## cubic aluminum antimonide, +1.5% uniaxial strain along [001]
DFT (PBEsol) results
energy relative to the unstrained structure: 1.135 meV/atom
σ (uniaxial, tension positive): 0.829 GPa

## barium titanium niobium oxide (Ba2TiNbO6) (#123)
MACE-MPA-0 (machine-learned potential) results
remark: without LO-TO splitting
maximum zone-center phonon frequency (no LO-TO splitting): 463 cm-1

## CuAu-ordered GaInSb2
SevenNet-l3i5 (machine-learned potential) results
polycrystalline transverse sound velocity: 1.663 km s⁻¹
elastic Debye temperature θ_D: 172.3 K

## zinc phosphide (Zn3P2) (#224)
optB88-vdW results
electronic density of states near the Fermi level (within about 0.2 eV): 0.131 states/eV per atom

## lead zirconate (PbZrO3) (#38), at 3 GPa
hybrid DFT (HSE06) results
calculated band gap: 3.7 eV

## V3PdHg8 intermetallic (#123), on the lattice of V3PdZn8
optB88-vdW results
calculated band gap: 0.0 eV

## CGe3Sn4 (#215)
DFT (PBE) results
density ρ: 5.628 g/cc
nearest-neighbor distance averaged over all atoms: 2.446 angstrom
lattice constant a: 5.924 angstrom
avg. 1NN shell distance (Sn site): 2.320 angstrom

## Si (I-43m), +3.6% uniaxial strain along [001], other dimensions held
GLLB-SC results
calculated band gap: 2.0 eV
experiment: unstrained Si (crystalline, Fd-3m): band gap 1.1 eV

## rock salt germanium selenide (#225)
DFT (PBE) results
atomic volume: 23 Å³/atom
experiment: GeSe (Pnma): volume 22.57 Å³/atom (diffraction)

## ω-molybdenum
optB88-vdW results
remark: doubtful: it includes the strain energy of another functional's geometry
structural energy difference ΔE relative to the bcc phase: 396.1 meV/atom

## niobium titanium oxide (NbTi3O8) (#186)
DFT (PBEsol) results
atomic volume: 12 Å³/atom

## zinc blende scandium phosphide
DFT (PBE) results
atomic volume: 26 Å³/atom
experiment: ScP (Fm-3m): volume 18.74 Å³/atom (diffraction)

## B1 scandium nitride, -1.5% biaxial strain in the (001) plane
DFT (PBEsol) results
energy relative to the unstrained structure: 8.322 meV/atom
⟨σ_∥⟩ (tension positive): -7.991 GPa

## TaWSSe3 (Pm), -1.5% uniaxial strain along [100]
DFT (PBE) results
electronic density of states near the Fermi level (within about 0.4 eV): 0.330 states/eV per atom

## Co3Cu3Sn2 intermetallic (#25)
r2SCAN+rVV10 results
net spin moment: 0.5 Bohr magnetons per atom

## zirconium titanate (ZrTiO4) (#119), +2% biaxial strain in the (001) plane
DFT (LDA) results
out-of-plane strain normal to (001): -2.565 %

## indium gallium phosphide (In2GaP3) (#119), on the lattice of In2GaAs3
DFT (PBE) results
remark: without LO-TO splitting
maximum zone-center phonon frequency (no LO-TO splitting): 288 cm-1

## scandium aluminum indium oxide (ScAlIn2O6) (#146)
DFT (r2SCAN) results
remark: doubtful
direction-averaged hole mass m_h (harmonic mean): 2.681 m₀

## phosphorus pentaselenide (P2Se5) (#43)
DFT (PBEsol) results
direction-averaged hole mass m_h (harmonic mean): 0.834 m₀

## Se4Te2Ti3 (#164)
PBE+D3(BJ) results
electronic density of states near the Fermi level (within about 0.2 eV): 0.396 states/eV per atom

## rutile-type silica
BKS (force field) results
atomic volume: 8 Å³/atom
experiment: volume 7.75 Å³/atom (diffraction)

## wurtzite gallium nitride (#186), -2% biaxial strain in the (0001) plane
Stillinger-Weber (force field) results
energy relative to the unstrained structure: 11.98 meV/atom
⟨σ_∥⟩ (tension positive): -8.556 GPa

## TiCd intermetallic (#221)
MACE-MPA-0 (machine-learned potential) results
ΔE_f: 0.1 eV atom⁻¹

## Bi3Ge4SbTe10 (#6)
DFT (r2SCAN) results
remark: doubtful
calculated band gap: 0.2 eV

## Zr5CN4 (C2/m), +1.6% biaxial strain in the (100) plane
DFT (PBEsol) results
electronic density of states near the Fermi level (within about 0.2 eV): 0.302 states/eV per atom
energy relative to the unstrained structure: 9.477 meV/atom
⟨σ_∥⟩ (tension positive): 7.890 GPa

## PbCoSO (Cmcm)
RPBE results
net spin moment: 0.7 Bohr magnetons per atom

## Ge2MgO6Zn (#146)
hybrid DFT (HSE06) results
calculated band gap: 5.2 eV

## Cs6OBr4 (R-3c), on the lattice of Cs6OCl4
PW91 results
calculated band gap: 2.0 eV

## lanthanum aluminum niobium oxide (LaAlNb2O8) (#8)
hybrid DFT (HSE06) results
calculated band gap: 4.5 eV

## Cl2CoP2Ti2 (#8)
DFT (PBE) results
atomic volume: 19 Å³/atom

## scandium gallium aluminum nitride (Sc4GaAl3N8) (#6)
PET-OMAD-S (machine-learned potential) results
ΔE_f: -1.5 eV atom⁻¹

## scandium zinc tin oxide (Sc2ZnSnO6) (#187)
rigid-ion Morse (force field) results
softest optical mode frequency at q = 0 (negative if unstable): 65.79 cm-1